First-principles data

With HSE, we obtain for RbKNiBr₄ (P2₁/m) a theoretical smallest direct gap of 3.46 eV.

Calculations on CsRb₂SbBr₆ (P2₁/c) with r2SCAN+rVV10 yield a theoretical smallest direct gap of 3.32 eV and a theoretical band gap with SOC of 3.09 eV.

Experiment gives Lu2Si2O7 (C2/m) an optical gap of 7.15 eV (10 K, exciton peak in synchrotron VUV luminescence excitation). Calculations on Lu₂Si₂O₇ (P4₃2₁2) with HSE yield a theoretical smallest direct gap of 7.14 eV, a theoretical band gap with SOC of 7.02 eV and a theoretical Eg^dir (with SOC) of 7.14 eV.

With HSE, we obtain for C13H17NO3S3 (P-1) a theoretical smallest direct gap of 3.60 eV and a theoretical band gap with SOC of 3.58 eV.